First-principles data

IrO2 (Pnma); DFT-r2SCAN; mean atomic volume 11.4 Å3/atom; vs lab value: IrO2 (P42/mnm): volume = 10.68 Å³/atom (diffraction)
ZrWC2 (R-3m), (10-14) face; DFT-r2SCAN; surface energy σ 1.45 J m⁻²